Calculated properties

PBEsol gives tetragonal W$_{2}$FeB$_{2}$ (tungsten iron boride) (P4/mbm, No. 127) (uniaxial strain ∥ [001]: +1.5%) a length of lattice vector a of 5.680 Å, a c-axis lattice parameter of 3.204 Å, a density of 14.30 g/cm^3, a mean nearest-neighbour (NN) spacing of 2.117 Å, a shortest W nearest-neighbour distance of 2.308 Å and a distance from W to its farthest first-shell neighbor of 2.339 Å. When unstrained W2FeB2 (U3Si2 type, P4/mbm) is measured, a = 5.69, c = 3.162 Å (high-temperature phase).
r²SCAN gives tetragonal KAu$_{2}$P (potassium gold phosphide) (I-42d, No. 122) ((001) biaxial strain, ε = +0.75%) a length of lattice vector a of 5.837 Å, a c-axis lattice parameter of 14.49 Å, a density of 6.243 g/cm^3, a mean nearest-neighbour (NN) spacing of 2.648 Å, a shortest K nearest-neighbour distance of 3.595 Å and a distance from K to its farthest first-shell neighbor of 4.127 Å.
r²SCAN gives orthorhombic Ge$_{3}$SiC$_{2}$ (Imm2, No. 44) a length of lattice vector a of 3.369 Å, a lattice parameter b of 3.611 Å, a c-axis lattice parameter of 15.33 Å, a density of 4.808 g/cm^3, a mean nearest-neighbour (NN) spacing of 2.105 Å and a shortest Si nearest-neighbour distance of 2.313 Å.
r²SCAN predicts that trigonal Li$_{14}$MnCuO$_{9}$ (lithium manganese copper oxide) (P3, No. 143) ((0001) biaxial strain, ε = +2%) has a length of lattice vector a of 5.862 Å, a c-axis lattice parameter of 7.816 Å, a density of 2.567 g/cm^3, a mean nearest-neighbour (NN) spacing of 1.916 Å, a distance from Li to its farthest first-shell neighbor of 2.526 Å and an ε$_{zz}$ (z normal to the (0001) plane) of -1.521 %.
r²SCAN predicts that tetragonal intermetallic HfZr$_{2}$Mg$_{3}$ (I4/mmm, No. 139) ((110) biaxial strain, ε = -1%) has a length of lattice vector a of 4.962 Å, a c-axis lattice parameter of 20.86 Å, a density of 5.614 g/cm^3, a mean nearest-neighbour (NN) spacing of 3.018 Å, a shortest Mg nearest-neighbour distance of 3.014 Å and a distance from Mg to its farthest first-shell neighbor of 3.038 Å.
r²SCAN+D3(BJ) predicts that ZrSn3S5Te3 (P3m1) has a length of lattice vector a of 3.802 Å, a c-axis lattice parameter of 25.20 Å, a density of 5.213 g/cm^3, a mean nearest-neighbour (NN) spacing of 2.675 Å, a shortest Zr nearest-neighbour distance of 2.552 Å and a distance from Zr to its farthest first-shell neighbor of 2.552 Å.
r²SCAN+rVV10 predicts that PdS6Br2 (P-1) has a length of lattice vector a of 4.261 Å, a lattice parameter b of 7.245 Å, a c-axis lattice parameter of 7.700 Å, a density of 3.586 g/cm^3, a mean nearest-neighbour (NN) spacing of 2.177 Å and a shortest S nearest-neighbour distance of 2.041 Å.
HSE06+D3 predicts that triclinic C$_{12}$H$_{10}$Cl$_{2}$HgN$_{2}$O$_{4}$ (P-1, No. 2) ((001) biaxial strain, ε = -1.5%) has a length of lattice vector a of 3.798 Å, a lattice parameter b of 6.270 Å, a c-axis lattice parameter of 14.90 Å, a density of 2.491 g/cm^3, a mean nearest-neighbour (NN) spacing of 1.258 Å and a shortest Hg nearest-neighbour distance of 2.417 Å. Measurements on C12H10Cl2HgN2O4 (P-1) find a = 3.83, b = 6.563, c = 14.583 Å (single crystal, 298 K, single-crystal X-ray diffraction, on the paper's own axes).
r²SCAN predicts that tetragonal intermetallic Ni$_{3}$Cu$_{5}$ (P4mm, No. 99) has a length of lattice vector a of 3.526 Å, a c-axis lattice parameter of 7.095 Å, a density of 9.294 g/cm^3, a mean nearest-neighbour (NN) spacing of 2.477 Å, a shortest Ni nearest-neighbour distance of 2.458 Å and a distance from Ni to its farthest first-shell neighbor of 2.519 Å.
r²SCAN gives Mg2AlSi2 (Immm) a length of lattice vector a of 3.957 Å, a lattice parameter b of 5.546 Å, a c-axis lattice parameter of 8.178 Å, a density of 2.438 g/cm^3, a mean nearest-neighbour (NN) spacing of 2.575 Å and a shortest Al nearest-neighbour distance of 2.551 Å.
r²SCAN predicts that hcp aluminium (uniaxial strain ∥ [0001]: +1.6%) (remark: doubtful: the k-mesh, or the interpolation on it, may be too coarse) has a length of lattice vector a of 2.813 Å, a mean nearest-neighbour (NN) spacing of 2.813 Å, a shortest Al nearest-neighbour distance of 2.813 Å, a distance from Al to its farthest first-shell neighbor of 2.859 Å and a mean transverse strain ε$_{trans}$ of -0.280 %.
r²SCAN gives tetragonal Bi$_{2}$S$_{2}$Te (I4/mmm, No. 139) a length of lattice vector a of 4.601 Å, a c-axis lattice parameter of 13.19 Å, a density of 7.249 g/cm^3 and a mean nearest-neighbour (NN) spacing of 2.935 Å.
rev-vdW-DF2 gives MoReS3Se (P3m1) (at 6 GPa) a length of lattice vector a of 3.149 Å, a c-axis lattice parameter of 11.70 Å, a density of 7.556 g/cm^3, a mean nearest-neighbour (NN) spacing of 2.412 Å, a shortest Se nearest-neighbour distance of 2.515 Å and a distance from Se to its farthest first-shell neighbor of 2.515 Å.
PBEsol predicts that rhombohedral Sn$_{5}$STe$_{4}$ (R-3m, No. 166) has a length of lattice vector a of 4.375 Å, a c-axis lattice parameter of 53.21 Å, a density of 6.415 g/cm^3 and a mean nearest-neighbour (NN) spacing of 3.067 Å.
HSE06 gives 21H-carborundum (P3m1, No. 156) ((0001) biaxial strain, ε = +2%) a length of lattice vector a of 3.135 Å, a c-axis lattice parameter of 52.56 Å, a density of 3.124 g/cm^3, a mean nearest-neighbour (NN) spacing of 1.890 Å, a shortest C nearest-neighbour distance of 1.888 Å and a distance from C to its farthest first-shell neighbor of 1.913 Å. As measured, unstrained SiC (hexagonal, P63mc) has a density of 3.17 g/cm³ (single crystal). As measured, unstrained SiC (α, 19-layer, P3m1) has a = 3.073, c = 47.75 Å.
r²SCAN predicts that tetragonal titanium nickelide (TiNi) (P4/nmm, No. 129) has a length of lattice vector a of 3.087 Å, a c-axis lattice parameter of 5.642 Å, a density of 6.581 g/cm^3, a mean nearest-neighbour (NN) spacing of 2.482 Å and a d$_{min}$(Ni–any atom) of 2.482 Å. Experimentally, TiNi (austenite, Pm-3m) has a density of 6.45 g/cm³ (typical value for wire).
r²SCAN predicts that tetragonal Cd$_{4}$SnS$_{3}$Se$_{2}$ (I4/mmm, No. 139) (at 1 GPa) has a length of lattice vector a of 3.962 Å, a c-axis lattice parameter of 27.98 Å, a density of 6.219 g/cm^3, a mean nearest-neighbour (NN) spacing of 2.726 Å and an average distance from the Cd site to its 6 nearest neighbors of 2.791 Å.
r²SCAN+D3(BJ) gives α-tetrathiafulvalene (C$_{6}$H$_{4}$S$_{4}$) ((001) biaxial strain, ε = +1.5%) a length of lattice vector a of 7.366 Å, a lattice parameter b of 3.953 Å, a c-axis lattice parameter of 13.54 Å, a density of 1.754 g/cm^3, a mean nearest-neighbour (NN) spacing of 1.307 Å and a shortest H nearest-neighbour distance of 1.080 Å. As measured, C6H4S4 (P21/c) has a = 7.364, b = 4.023, c = 13.922 Å (295 K, X-ray diffraction, on the paper's own axes).
r²SCAN+D3(BJ) predicts that triclinic C$_{8}$H$_{8}$OS$_{2}$ (P-1, No. 2) ((001) biaxial strain, ε = +1%) has a length of lattice vector a of 6.813 Å, a lattice parameter b of 7.909 Å, a c-axis lattice parameter of 8.059 Å, a density of 1.552 g/cm^3, a mean nearest-neighbour (NN) spacing of 1.213 Å and a shortest C nearest-neighbour distance of 1.088 Å.
PBEsol predicts that Co4Ni (Immm) has a length of lattice vector a of 2.436 Å, a lattice parameter b of 3.485 Å, a c-axis lattice parameter of 12.20 Å, a density of 9.439 g/cm^3, a mean nearest-neighbour (NN) spacing of 2.428 Å and a shortest Ni nearest-neighbour distance of 2.436 Å.
PBEsol gives tetragonal intermetallic Co$_{8}$Pt (I4/mmm, No. 139) (uniaxial strain ∥ [110]: +0.5%) a length of lattice vector a of 7.496 Å, a c-axis lattice parameter of 3.520 Å, a density of 11.19 g/cm^3, a mean nearest-neighbour (NN) spacing of 2.416 Å, a shortest Pt nearest-neighbour distance of 2.542 Å and a distance from Pt to its farthest first-shell neighbor of 2.549 Å.
r²SCAN+rVV10 predicts that orthorhombic stannous selenide (Pnma, No. 62) has a length of lattice vector a of 11.60 Å, a lattice parameter b of 4.131 Å, a c-axis lattice parameter of 4.573 Å, a density of 5.995 g/cm^3, a mean nearest-neighbour (NN) spacing of 2.755 Å and a shortest Se nearest-neighbour distance of 2.755 Å. Measurements on it find a = 11.53 Å (low-temperature orthorhombic, Pnma setting, powder XRD, on the paper's own axes) and a density of 6.17 g/cm³ (273 K).
HSE06+D3 predicts that In5Ga3Se7S (P3m1) (at 1.5 GPa) has a length of lattice vector a of 3.859 Å, a c-axis lattice parameter of 32.54 Å, a density of 5.413 g/cm^3, a mean nearest-neighbour (NN) spacing of 2.542 Å, a shortest In nearest-neighbour distance of 2.595 Å and a distance from In to its farthest first-shell neighbor of 2.761 Å.
r²SCAN predicts that W2CoIr (Pmma) has a length of lattice vector a of 4.394 Å, a lattice parameter b of 10.79 Å, a c-axis lattice parameter of 4.726 Å, a density of 18.35 g/cm^3, a mean nearest-neighbour (NN) spacing of 2.630 Å and a shortest Co nearest-neighbour distance of 2.578 Å.